DFT results

In the lab, NbC (Fm-3m) shows a mean surface energy of 2.35 J/m². PBE gives the (001) face of rock salt NbC (8.9 Å film) (remark: doubtful: it includes the strain energy of another functional's geometry) a surface energy σ of 1.39 J/m^2.

r²SCAN+D3(BJ) gives a Br_Te center (site 3 of 8) in monoclinic ZrMo3Te8 in Pm (1 in 16) a substitutional energy of -0.59 eV.

PBEsol gives the (11-20) face of trigonal In2GaAs2Sb in P3m1 (4.3 Å film) a surface energy σ of 0.38 J/m^2.

rev-vdW-DF2 gives a 2D sheet of Janus PtSSe in P3m1 (1 layer) an E_form of -0.33 eV per atom.

PBE predicts that the (010) face of orthorhombic Ta3CN2 in Ama2 (9.1 Å film) has a work function of 4.62 eV.

rev-vdW-DF2 predicts that a sheet of 3R-WS2 in R3m (1 layer) has a cleavage energy of 0.37 J/m^2.

RPBE gives monoclinic Ge2SiC3 in Cm (remark: doubtful: the gap is so narrow that the bands may be crossed or inverted) a computed minimum direct band gap of 1.476 eV.

r²SCAN+rVV10 gives Na2ZnHfO4 in C2/m a computed max. energy gap near E_F of 3.619 eV and a computed E_LUMO − E_HOMO of 3.619 eV.

PBEsol predicts that a neutral Zn_i center in trigonal Zn6SSe5 in P3m1 (48-atom cell) (remark: doubtful) has a computed max. energy gap near E_F of 0.326 eV.

MACE-MPA-0 (machine-learned potential) gives W3SiGe5 in Fmm2 a G_VRH of 134.6 GPa, a Hill-averaged Young's modulus of 323.8 GPa, a Poisson's ratio ν_H in the Hill approximation of 0.203, a polycrystalline P-wave velocity of 5.604 km/s, a polycrystalline transverse sound velocity of 3.421 km/s and a θ_D from the mean sound velocity of 454.8 K.

PBE predicts that a neutral Zr_Na center (site 2 of 2) in orthorhombic Na3ZrF8 in Cmcm (24-atom cell) has a computed max. energy gap near E_F of 3.731 eV and a computed E_LUMO − E_HOMO of 0.000 eV.

WC predicts that a neutral V_C center in triclinic Ge5C in P-1 (24-atom cell, Ge-rich) (remark: doubtful: it includes the strain energy of another functional's geometry) has an E_form of 1.11 eV.

MACE-MPA-0 (machine-learned potential) gives the (10-10) face of trigonal Al5GaN6 in P31m (4.7 Å film) a surface energy σ of 2.20 J/m^2.

PBE predicts that the (010) face of orthorhombic W2Si3Ge in Amm2 (9.1 Å film) (remark: doubtful: it includes the strain energy of another functional's geometry) has a surface energy σ of 2.06 J/m^2.

LDA gives the (110) face of rock salt InTe (4.4 Å film) (remark: doubtful) a density of states within about 0.2 eV of the Fermi energy of 0.472 states/eV per atom.

HSEsol predicts that the (100) face of tetragonal ZrTiO4 in I-4m2 (5.9 Å film) has an ionisation energy of 7.77 eV.

r2SCAN predicts that a neutral Zn_Cd center (site 2 of 2) in monoclinic MgCd2ZnO4 in Pm (32-atom cell) has a mean outward displacement of first-shell atoms from the defect site of -0.187 angstrom and a maximum host-atom displacement Δr_max of 0.234 angstrom.

PBE gives monoclinic InAlPAs in Pm a volume per atom of 25.3 Å^3/atom.

In the lab, Cs4Au7Sn2 (R-3m) shows a volume of 30.41 Å³/atom (diffraction). PBEsol predicts that rhombohedral Cs4Au7Sn2 in R-3m has a volume per atom of 30.6 Å^3/atom.

LDA (VWN) gives the (110) face of cubic Mg2Pb in Fm-3m (19.6 Å film) (remark: doubtful) a density of states within about 0.2 eV of the Fermi energy of 0.077 states/eV per atom.

LDA gives the (10-10) surface of hcp Ag in P63/mmc (9.9 Å film) (remark: doubtful) a density of states within about 0.2 eV of the Fermi energy of 0.245 states/eV per atom.

r2SCAN gives the (100) face of tetragonal AlSnN2Br in I-4m2 (7.4 Å film) a computed electronic band gap of 0.00 eV.

r²SCAN+rVV10 gives a P_Se center (site 3 of 5) in trigonal Pt3TeSe5 in P3m1 (20% P) (remark: doubtful: the average over energy may be far from the value at the Fermi level itself, and can even change the other way) a density of states within about 0.4 eV of the Fermi energy of 0.270 states/eV per atom.

r2SCAN predicts that an Al_Sn center in kesterite Cu2NiSnSe4 (1 in 4) has a density of states within about 0.4 eV of the Fermi energy of 0.649 states/eV per atom.

PBE+D3(BJ) gives trigonal Pb2SnI6 in P3m1 a unit-cell parameter a of 4.525 angstrom and a lattice parameter c of 20.99 angstrom.

Experiment gives GaSe (P-6m2) an ionisation energy of 5.4 eV (ultraviolet photoemission in ultrahigh vacuum). PBEsol+D3(BJ) predicts that a 2D sheet of γ-GaSe (1 layer) has an ionisation energy of 5.91 eV.

PBEsol predicts that hexagonal Ti6ZnSn in P-6m2 has a unit-cell parameter a of 5.721 angstrom and a lattice parameter c of 4.674 angstrom.

rVV10 gives monoclinic InGaNSb in Cm (remark: doubtful) a density of states within about 0.2 eV of the Fermi energy of 0.255 states/eV per atom.

PBE gives the (001) surface of high-temperature clinoenstatite (MgSiO3) in C2/c (9.9 Å film) an average nearest-neighbour interatomic distance of 1.695 angstrom, a z_max − z_min of the slab's atomic positions of 8.459 angstrom and a shortest interatomic distance d_min of 1.563 angstrom.

optB88-vdW gives a 2D sheet of 24H-CdI2 in P3m1 (1 layer) a direction-averaged hole mass m_h (harmonic mean) of 0.826 m_0.

PBE gives a neutral Al_As center in tetragonal Al2AsP in P-4m2 (32-atom cell) (remark: doubtful: the moment doesn't fit the electron count, so bands are partly filled on this k-mesh) a net μ_spin per cell of 1.81 Bohr magnetons and a largest on-site spin moment of 0.177 Bohr magnetons.

PET-OMat-S (machine-learned potential) gives the (10-10) face of trigonal MnNbAs2 in P-3m1 (6.2 Å film) a surface energy σ of 0.92 J/m^2.